Calculated properties

PBE+D3(BJ) predicts that SSe3Sn2 (Pm) has a shortest distance from S to its first shell of neighbours of 2.611 Å and a longest distance from S to its first shell of neighbours of 2.617 Å.
GGA-PBE predicts that Sr2MnCoO6 (P4/mmm) (-1.5% biaxial strain in the (110) plane) has a lattice constant a of 3.797 Å, a lattice constant c of 7.672 Å, a density of 5.782 g/cm³, a mean distance to the nearest neighbour of 2.049 Å, a shortest distance from O to its first shell of neighbours of 1.897 Å and a longest distance from O to its first shell of neighbours of 1.939 Å.
PET-OMat-S (machine-learned potential) predicts that Ag2Ni3P (R-3m) has a bulk modulus of 148 GPa.
GGA-PBE gives Al8CoCuRh2 (Cmmm) (on the lattice of TiRh2CuAl8) a mean distance to the nearest neighbour of 2.568 Å and a mean distance from the Co site to its 10 nearest neighbours of 2.598 Å.
GGA-PBEsol predicts that LaO8ScTa2 (Cm) has a lattice constant a of 14.95 Å, a lattice constant b of 3.896 Å, a lattice constant c of 5.496 Å, a density of 7.009 g/cm³, a mean distance to the nearest neighbour of 1.980 Å and a β of the conventional cell of 94.08 °.
RPBE gives monoclinic AlNbO4 (C2/m) (remark: doubtful) a hole mass (harmonic mean over directions) of 3.193 m_e.
GGA-PBE predicts that GaO3Sc (R-3) has a density of 4.902 g/cm³, a mean distance to the nearest neighbour of 1.991 Å, a lattice constant a of 5.220 Å, a lattice constant c of 14.01 Å and a mean distance from the Sc site to its 6 nearest neighbours of 2.140 Å.
GGA-PBE gives L12 Pt3Sc (Pm-3m) a density of states within about 0.2 eV of the Fermi level of 0.654 states/eV per atom and a mean Fermi velocity of 3.964 10⁵ m/s.
WC gives CoNiCu2 (Imm2) (+3% uniaxial strain along [001]) a density of states within about 0.2 eV of the Fermi level of 1.109 states/eV per atom, a mean Fermi velocity of 2.425 10⁵ m/s, a spin polarisation near the Fermi level of -66.16 % and a largest spin moment on one atom of 1.568 μB.
GGA-PBEsol predicts that Pt2NBr (P-4m2) (on the lattice of Pt2NI) has a calculated band gap of 0.00 eV.
GGA-PBE predicts that C5Si4Ti (I-4m2) has an elastic Debye temperature of 852.1 K.
SevenNet-l3i5 (machine-learned potential) predicts that CoCuGaSb (Pmc21) (+2% biaxial strain in the (001) plane) has a volume of 15.9 Å³/atom.
HSE06@PBE predicts that ZrSiO4 (C2) has a calculated band gap of 6.42 eV. Experimentally, ZrSiO4 (phase not stated) has a band gap of 6.5 eV (approximate).
r²SCAN predicts that O4ScTa (Pc) (-1% biaxial strain in the (010) plane) has a volume of 10.8 Å³/atom.
GGA-PBEsol gives Hf2TiTaN4 (P2/m) (on the lattice of Hf2TiVN4) a calculated band gap of 0.00 eV.
PET-OMat-S (machine-learned potential) predicts that SeSn (P42/mmc) has a shear modulus (Hill average) of 7.12 GPa, a Young's modulus (Hill average) of 19.85 GPa, an elastic constant C11 of 36.25 GPa, an elastic constant C12 of 13.84 GPa, an elastic constant C13 of 28.89 GPa and an elastic constant C33 of 127.5 GPa. As measured, SeSn (Pnma) has a shear modulus of 9.7 GPa (ultrasonic pulse echo). As measured, SeSn (α, Pnma) has a Young's modulus of 39 GPa.
GGA-PBE gives GeO4Si (C2/m) (at 1.5 GPa) a calculated band gap of 3.07 eV.
GFN1-xTB (tight binding) gives As4In5P (Cm) a shear modulus (Hill average) of 15.89 GPa and a Young's modulus (Hill average) of 43.50 GPa.
MACE-MPA-0 (machine-learned potential) gives hexagonal O3W (P6/mmm) (+1% uniaxial strain along [11-20]) a volume of 15.8 Å³/atom. In the lab, unstrained O3W (P6/mmm) shows a volume of 14.99 Å³/atom (diffraction).
GGA-PBE gives GaLiO2 (Fd-3m) (remark: doubtful: it includes the strain energy of another functional's geometry) a formation energy of -1.94 eV/atom.
WC gives CoGe2Ni3Si2 (P4mm) a density of states within about 0.2 eV of the Fermi level of 0.221 states/eV per atom.
GGA-PBEsol gives MgFeO2 (P4/mmm) a magnetic moment of 0.70 μB/atom.
PET-OMat-S (machine-learned potential) predicts that CuO4SnZn2 (C2/m) (-1.5% biaxial strain in the (001) plane) has a volume of 13.1 Å³/atom.
GGA-PBE gives a 2D sheet of MoTe2 (+4.8% uniaxial strain along a shortest lattice vector) a lowest optical phonon at the zone centre (negative if imaginary) of 108.8 cm⁻¹.